Calculated properties

Q: What does GGA-PBE give for alpha-silicon nitride ((0001) in-plane biaxial strain of +2%)?
A: The strain normal to the (0001) plane is -1.024 %.

Task: estimate the GGA-PBEsol result for the zinc vanadium nitride Zn₃VN₃ in P6₃/mmc.
Answer: mean electron effective mass 0.14 m_e

Q: What does GGA-PBEsol give for ordered Ge₀.₂₅Si₀.₇₅ in P3m1 (-1.6% [0001] uniaxial strain)?
A: The energy relative to the unstrained cell is 3.257 meV/atom and the uniaxial stress, positive in tension is -3.121 GPa.

Q: What does GGA-PBE give for WNbCSi in R3m (+3.6% biaxial strain in (0001), no Poisson relaxation)?
A: The density of states within about 0.2 eV of the Fermi level is 0.780 states/eV per atom, the mean Fermi velocity is 3.736 10⁵ m/s, the energy relative to the unstrained cell is 44.12 meV/atom and the mean in-plane stress, positive in tension is 13.29 GPa.

Task: estimate the GGA-PBE result for the calcium magnesium zinc arsenide CaMgZn₄As₄ in P2/m.
Answer: formation energy -0.47 eV/atom

Q: What does r²SCAN give for RuNi in P4/mmm (+4.5% shear strain between [001] and [100])?
A: The density of states within about 0.2 eV of the Fermi level is 1.223 states/eV per atom, the mean Fermi velocity is 4.070 10⁵ m/s, the energy relative to the unstrained cell is 14.45 meV/atom and the shear stress is 8.549 GPa.

Task: estimate the r²SCAN result for B20 cobalt monogermanide (under 4 GPa pressure).
Answer: volume 11.7 Å³/atom

Q: What does r²SCAN give for the copper nickel selenide Cu₂NiSe₃ in P6̄m2?
A: The net magnetic moment is 0.19 μB/atom.

Task: estimate the GGA-PBEsol result for the potassium tin selenide K₂SnSe₃ in P1̄.
Answer: computed smallest direct gap 1.606 eV

Q: What does Stillinger-Weber (force field) give for Zn2STe in P-4m2 (-2% biaxial strain in the (001) plane)?
A: The volume is 23.9 Å³/atom.

Task: estimate the PET-OMat-S+D3(BJ) (machine-learned potential) result for rock-salt sodium chloride.
Answer: volume 21.7 Å³/atom
When it is measured, the volume is 22.43 Å³/atom (298 K, diffraction).

Q: What does RPBE give for indium oxide in P3₁21 ((112̄0) in-plane biaxial strain of -0.5%)?
A: The computed smallest direct gap is 0.569 eV.
When unstrained In2O3 (cubic, Ia-3) is measured, the band gap is 2.8 eV (direct).

Q: What does CHGNet 0.3.0+D3(BJ) (machine-learned potential) give for Ga2AlN3 in P3m1 (at 8 GPa)?
A: The volume is 10.7 Å³/atom.

Task: estimate the r²SCAN result for ilmenite-type MnGeO3 in R-3 (at 20 GPa).
Answer: net magnetic moment 0.00 μB/atom

Q: What does GGA-PBE give for C14 Laves phase NbFe₂ (FM ordering)?
A: The density of states within about 0.4 eV of the Fermi level is 1.365 states/eV per atom, the spin polarisation near the Fermi level is -5.49 % and the largest spin moment on one atom is 1.399 μB.

Task: estimate the revTPSS result for the Mn-Co-Ni compound MnCo₄Ni₃ in P4̄m2 (remark: doubtful: it includes the strain energy of another functional's geometry).
Answer: formation energy 0.01 eV/atom

Task: estimate the r²SCAN result for ordered Sn₀.₅Si₀.₁₂₅Ge₀.₃₇₅ in Cm ((001) in-plane biaxial strain of +3%).
Answer: computed band gap 0.00 eV

Q: What does r2SCAN+D3(BJ) give for the titanium molybdenum sulfide TiMoS₄ in P6̄m2?
A: The volume is 18.4 Å³/atom.

Q: What does HSE06@PBE give for ordered Hf₀.₅Zr₀.₅O₂ in P4̄m2?
A: The computed band gap is 6.29 eV.

Task: estimate the r2SCAN+rVV10 result for MoAsBr in R3m (under 1 GPa pressure).
Answer: volume 20.3 Å³/atom

Task: estimate the HSE06@PBE result for TlGaSeTe in Fmmm (+1% [100] uniaxial strain).
Answer: computed band gap 0.88 eV

Task: estimate the GGA-PBE result for Co₃NiSiGe in Pm ((010) in-plane biaxial strain of +4.5%).
Answer: volume 11.8 Å³/atom

Q: What does GGA-PBEsol give for yttrium orthoaluminate in Imma (remark: doubtful: it includes the strain energy of another functional's geometry)?
A: The energy relative to the Pm-3m structure is -105.5 meV/atom.

Task: estimate the r²SCAN result for the titanium platinum palladium silicide Ti₂PtPdSi₂ in Pmn2₁ (-2.4% [001] uniaxial strain).
Answer: computed band gap 0.00 eV

Task: estimate the SevenNet-l3i5 (machine-learned potential) result for Cs₂Zn₃N₂S in P6/mmm.
Answer: elastic constant C11 76.65 GPa, elastic constant C12 89.50 GPa, elastic constant C13 -6.11 GPa, elastic constant C33 18.32 GPa and elastic constant C44 -9.23 GPa

Q: What does r²SCAN give for potassium zinc fluoride fluoroperovskite (-2.4% [001] uniaxial strain) (remark: without LO-TO splitting)?
A: The highest zone-center phonon frequency is 492 cm-1.
As measured, KZnF3 (Pm-3m) has a highest zone-centre phonon of 408 cm⁻¹ (at room temperature, by infrared reflectivity, on a single crystal).

Q: What does r2SCAN+D3(BJ) give for trigonal selenium?
A: The volume is 27.0 Å³/atom.
Measurements on it find a volume of 27.10 Å³/atom (diffraction).

Q: What does GGA-PBEsol give for TiSnGe2O8 in Cmmm?
A: The hole mass (harmonic mean over directions) is 1.464 m_e, the shear modulus (Hill average) is 113.6 GPa, the Young's modulus (Hill average) is 290.6 GPa, the Poisson's ratio (Hill average) is 0.279 and the longitudinal speed of sound in a polycrystal is 7.944 km/s.

Q: What does HSE06@PBE give for InGaN2 in P-4m2?
A: The computed smallest direct gap is 1.343 eV.
Measurements on In0.5Ga0.5N (alloy, wurtzite, P63mc) find a band gap of 1.75 eV (film, 295 K, optical absorption).

Q: What does SCAN give for rock-salt zinc sulfide in Fm3̄m?
A: The volume is 16.2 Å³/atom.
In the lab, ZnS (P63mc) shows a volume of 19.81 Å³/atom (diffraction).

Task: estimate the GGA-PBE result for a sheet of Ga₆TeS₂Se₃ (remark: doubtful).
Answer: ionization energy 5.74 eV

Q: What does r2SCAN+D4 give for rock-salt lithium chloride in Fm3̄m?
A: The computed smallest direct gap is 7.390 eV.
As measured, it has a band gap of 9.4 eV (NaCl structure).